Simulation summary

monoclinic diyttrium trichloride [#12], +1.2% biaxial strain in the (001) plane
functional: HSE06@PBE
calculated direct band gap: 1.375 eV
observed: Y2Cl3 (C2/m): optical gap = 1.14 eV (at room temperature, from optical reflectance, on a pressed powder)

Sb6Se2Te7 [C2/m]
functional: LDA
remark: doubtful: the gap is so narrow that the bands may be crossed or inverted
calculated band-gap energy: 0.1 eV

orthorhombic dicesium trisulfide [#36]
functional: PBEsol
mass density: 3.630 g cm⁻³
average nearest-neighbor distance ⟨dNN⟩: 2.603 Å
unit-cell parameter a: 7.570 Å
b lattice parameter: 10.99 Å
c: 7.961 Å
average distance from the S site to its first coordination shell: 2.083 Å
observed: density = 3.47 g/cm³, a = 7.712, b = 10.939, c = 8.111 Å (diffraction, on the paper's own axes)

rhombohedral NiHfO3 [#148]
functional: r2SCAN
maximum local spin moment: 1.681 μB

trigonal IrNi3Si2 [#164]
functional: PBEsol
DOS near EF (about ±0.2 eV): 0.405 states/eV per atom

CrPtAs [P-62m]
functional: LDA
magnetic moment: 1.1 μB/atom

stannite-type copper iron tin selenide, -1.5% uniaxial strain along [110]
functional: PBEsol
DOS near EF (about ±0.2 eV): 0.457 states/eV per atom
spin polarization near the Fermi level: -45.04 %
maximum local spin moment: 2.971 μB
total energy per atom referenced to zero strain: 1.003 meV per atom
axial stress under uniaxial loading (tensile positive): -0.905 GPa

hexagonal molybdenum monophosphide [#187]
functional: PBE
ΘD (elastic): 580.9 K
observed: Debye temperature = 573 K (hexagonal WC-type, single crystal, calorimetric, specific heat)

triclinic sodium aurate [#2], on the lattice of NaMnO2
functional: r²SCANh
calculated band-gap energy: 2.3 eV

trigonal Mo2SSe3 [#164], +1.5% biaxial strain in the (0001) plane
functional: HSE06@PBE
calculated band-gap energy: 1.0 eV

tetragonal BaCaRu2O6 [#121]
functional: r2SCAN
mass density: 6.430 g cm⁻³
average nearest-neighbor distance ⟨dNN⟩: 2.111 Å
unit-cell parameter a: 5.538 Å
c: 8.010 Å
average Ba-site bond length (8 nearest neighbors): 2.722 Å

monoclinic In3Ga2AlP6 [#8], +0.75% biaxial strain in the (001) plane
functional: PET-OMAD-S (machine-learned potential)
total energy per atom referenced to zero strain: 0.793 meV per atom
mean biaxial stress (tension positive): 0.755 GPa